Computed values

Crystal	Symmetry	System	Theory	Remark	Calculated band gap E_g [eV]	experiment
IrSnTe4	C2/m	+4.5% uniaxial strain along [001]	r2SCAN+SOC	-	0.00	-
Si4Ge3Sn	No. 8	-	hybrid DFT (HSE06)	doubtful	0.31	-
InLuZn	No. 189	-	HISS	-	0.00	-
Al7P2As3Sb2	No. 160	under biaxial strain of +1.5% in the (10-10) plane	r2SCAN+D3(BJ)	-	0.45	-
CdZnS2	P-4m2	-	PBE0	-	3.12	-
CaZnGe	No. 63	-	optB88-vdW	-	0.00	-
BaLaCd2Sn2	No. 164	-	v2-sregTM	-	0.00	-
α-cristobalite GeO2	-	under biaxial strain of +1% in the (110) plane	PBE0	-	6.20	unstrained GeO2 (rutile, P42/mnm): band gap = 4.68 eV (10 K, optical absorption)